First-principles data

Formula	Symmetry	System	experimental value	Functional	Remark	Result
trigonal palladium ditelluride	P-3m1, #164	+3% (10-10) biaxial strain	unstrained PdTe2 (Cd(OH)2 (C6) type, P-3m1): density 8.3 g/cm³ (single crystal, X-ray density); unstrained PdTe2 (Cd(OH)2 type, P-3m1): a = 4.037, c = 5.126 Å (293 K, X-ray powder diffraction)	DFT-r2SCAN	-	length of lattice vector c 5.419 Å; D_calc 7.663 g/cm3; mean NN distance 2.710 Å; distance from palladium to the closest atom in its first coordination shell 2.710 Å; maximum distance from Pd to its first-shell neighbors 2.737 Å; out-of-plane strain normal to (10-10) -1.902 %
BaBiO3	Pm-3m	at 6 GPa	BaBiO3 (C2/m) at ambient pressure: volume 16.35 Å³/atom (diffraction)	DFT (LDA)	-	volume per atom 15.4 Å3/atom
rhombohedral Sr2AsCl	R-3m, #166	-	-	DFT-PBEsol	doubtful	ε(0) 14.7
CdSn4Se5	I4/m	-0.75% biaxial strain in the (001) plane	-	DFT-PBEsol	-	calculated VBM–CBM gap 0.00 eV
Hf4CdC2As	P-6m2	-	-	DFT-PBEsol	-	enthalpy of formation -0.82 eV/atom
rhombohedral IrCo3Na4Te8	R-3m, #166	-	-	SevenNet-l3i5 (machine-learned potential)	-	enthalpy of formation -0.28 eV/atom
tetragonal Pt5Cr	P4/mmm, #123	-	-	DFT-PBEsol	-	average DOS within approximately ±0.2 eV of the Fermi level 1.239 states/eV per atom; spin polarization near EF 4.47 %; VRH shear modulus G 99.80 GPa; Young's modulus (Voigt–Reuss–Hill average) 268.3 GPa; elastic constant C11 506.4 GPa; elastic constant C12 151.6 GPa
tetragonal Zn2Fe2LaC	P4/mmm, #123	lattice fixed to that of LaRu2Zn2C	-	DFT-PBEsol	-	net magnetic moment μ 0.54 μ_B/atom
BaAl2S4	I422	-	-	DFT-PBEsol	doubtful	average electron effective mass 0.63 m_0
rhombohedral Ag2AuPt	R-3m, #166	-	-	DFT-r2SCAN	-	volume per atom 16.7 Å3/atom
tetragonal Pd2Co2Fe7Mn3	P4mm, #99	-	-	DFT-PBEsol	doubtful: the cells may be in different spin or electronic states, so their differences needn't come from the stated change	volume per atom 11.2 Å3/atom
rhombohedral UNaO4	R-3m, #166	-	-	DFT-r2SCAN	-	lowest Γ-point phonon frequency excluding acoustic modes (imaginary reported as negative) 123.7 cm⁻¹
hexagonal niobium monoselenide	P63/mmc, #194	-	-	DFT-HSE06	-	volume per atom 17.3 Å3/atom
hexagonal InNi2Y	P63/mmc, #194	-	-	DFT-r2SCAN	-	calculated VBM–CBM gap 0.00 eV
Bi3Se3O2	I4/mmm	-	-	rev-vdW-DF2	doubtful: the gap is so narrow that the bands may be inverted	average electron effective mass 0.19 m_0
Ga2Al4As3Bi3	P3m1	-	-	PET-OMat-S (machine-learned potential)	without LO-TO splitting	top zone-centre optical mode 343 cm⁻¹
rhombohedral AlLaBi2O6	R3, #146	-	-	DFT-HSE06	-	volume per atom 14.5 Å3/atom
tetragonal Au2TaNb2	I4/mmm, #139	lattice fixed to that of Nb2VAu2	-	PET-MAD-S 1.6 (machine-learned potential)	-	elastic constant C44 87.30 GPa; VRH Poisson's ratio 0.352; longitudinal sound velocity vl (polycrystalline) 4.416 km/s; transverse wave speed cT in a polycrystalline solid 2.110 km/s; elastic Debye temperature θD 275.5 K
trigonal BiSH	P3m1, #156	lattice fixed to that of BiSF	-	HSE06+D3(BJ)	-	calculated minimum direct energy gap 1.591 eV
monoclinic C6H2F4O2	P21/c, #14	at a pressure of 3 GPa	-	SCAN+rVV10	-	calculated minimum direct energy gap 3.303 eV
orthorhombic Al6NiPtTi4	Imm2, #44	+1% (001) biaxial strain, out-of-plane dimension fixed	-	DFT-HSE06	-	calculated VBM–CBM gap 0.00 eV
tetragonal W8Nb	I4/mmm, #139	+3% (001) biaxial strain, out-of-plane dimension fixed	-	DFT-PBEsol	-	average DOS within approximately ±0.2 eV of the Fermi level 0.418 states/eV per atom; strain-induced change in total energy 58.78 meV per atom; average in-plane stress (σxx + σyy)/2 (tensile > 0) 18.61 GPa
rocksalt yttrium nitride	-	+1.5% [001] uniaxial strain, lateral dimensions fixed	unstrained YN (Fm-3m): smallest direct gap 1.45 eV (powder, optical absorption edge)	DD-RSH-CAM	-	calculated minimum direct energy gap 1.578 eV
tetragonal B5PAs2Sb2	I-4m2, #119	-	-	DFT-PBEsol	-	volume per atom 14.8 Å3/atom
tetragonal Al2AuCuTe4	I-4, #82	at a pressure of 2 GPa	-	DFT-r2SCAN	-	calculated minimum direct energy gap 1.436 eV
tetragonal Al6CuPtCo	P4mm, #99	-	-	MACE-MPA-0 (machine-learned potential)	-	lowest Γ-point phonon frequency excluding acoustic modes (imaginary reported as negative) 80.59 cm⁻¹
Zr2NbCo2	Immm	-	-	optB88-vdW	-	volume per atom 16.9 Å3/atom
rhombohedral Mn6Te5S	R3, #146	+0.8% uniaxial strain parallel to [11-20]	-	DFT-PBEsol	-	volume per atom 20.4 Å3/atom
orthorhombic Ni3La2	Cmce, #64	-	-	DFT-r2SCAN	-	calculated VBM–CBM gap 0.00 eV
Pd2Pt6Si	Immm	-1.5% uniaxial strain along [010]	-	rMS-RPBEl	-	average DOS within approximately ±0.2 eV of the Fermi level 1.002 states/eV per atom
tetragonal Ga2Co3IrMn2	P-4m2, #115	-	-	DFT-r2SCAN	-	average DOS within approximately ±0.2 eV of the Fermi level 0.744 states/eV per atom; spin polarization near EF -1.60 %; largest atomic spin magnetic moment 3.213 Bohr magnetons
Sr3Sc4O9	R3	-	-	DFT-PBEsol	-	unit-cell parameter a 5.649 Å; length of lattice vector c 23.55 Å; D_calc 4.490 g/cm3; mean NN distance 2.141 Å